| crystal | symmetry | system | expt. | theory | remark | result |
|---|---|---|---|---|---|---|
| fcc copper | - | - | shear modulus = 48.3 GPa (fcc), Young's modulus = 124 GPa (wire), C11 = 168 GPa (fcc, single crystal, 298 K), C12 = 121.4 GPa (fcc), C44 = 75.4 GPa (fcc), Poisson's ratio = 0.33 (fcc, approximate) | PBE | doubtful | shear modulus (Hill average) 52.51 GPa; Young's modulus (Hill average) 140.2 GPa; elastic constant C11 178.0 GPa; elastic constant C12 123.6 GPa; elastic constant C44 81.43 GPa; Poisson's ratio (Hill average) 0.335 |
| Cs2LiScCl6 | No. 225 | at 4 GPa | Cs2LiScCl6 (R-3m) at ambient pressure: volume = 27.66 Å³/atom (diffraction) | PBEsol | - | volume 23.3 Å³/atom |
| Ga8N5P3 | P3m1 | - | - | PET-OMat-S (machine-learned potential) | - | volume 14.8 Å³/atom |
| aluminum nitride (AlN) | No. 225 | +0.8% biaxial strain in the (111) plane | AlN (F-43m): smallest direct gap = 5.93 eV (film, spectroscopic ellipsometry) | GW (G₀W₀@PBE) | - | calculated smallest direct gap 6.966 eV |
| As4Se4BrClI2 | - | two-dimensional structure | - | PBEsol | doubtful: the k-points may have missed a band edge, or a crossing of bands | electron affinity 4.13 eV |
| PbVCO | P3m1 | - | - | LDA | - | volume 15.2 Å³/atom |
| Au2Cu | No. 164 | - | - | AM05 | - | volume 15.3 Å³/atom |
| GaAlO3 | R3c | - | - | PBE | - | hole mass (harmonic mean over directions) 1.500 m_e |
| B20 CoGe | P213 | - | - | PBEsol | - | bulk modulus 185 GPa |
| MnLi | Pm-3m | - | - | r2SCAN | - | net moment 0.00 μB/atom |
| SiAsCl | Ima2 | - | - | r²SCAN+D3(BJ) | - | mean electron mass 0.63 m_e |
| InGaAs2 | No. 156 | - | - | PET-OMAD-S (machine-learned potential) | - | energy of formation -0.23 eV/atom |
| ZrSiC2 | No. 186 | -1.2% biaxial strain in the (0001) plane | - | PBEsol | - | strain normal to the (0001) plane 0.637 % |
| TaNbMo2S8 | No. 6 | -1.2% uniaxial strain along [010] | - | r²SCAN+D3(BJ) | - | lattice constant a 5.675 Å; lattice constant b 3.220 Å; lattice constant c 12.22 Å; density 5.441 g/cm³; mean distance to the nearest neighbour 2.417 Å; shortest distance from Ta to its first shell of neighbours 2.430 Å |
| selenium (Se) | No. 152 | - | volume = 27.10 Å³/atom (diffraction) | PBE | doubtful: it relaxed to a cell whose proportions differ from the given one's by over 8% | volume 29.3 Å³/atom |
| FeGeSi | No. 65 | -1% biaxial strain in the (001) plane | - | PET-OMat-S (machine-learned potential) | - | energy relative to the unstrained cell 2.916 meV/atom; mean in-plane stress, positive in tension -3.432 GPa |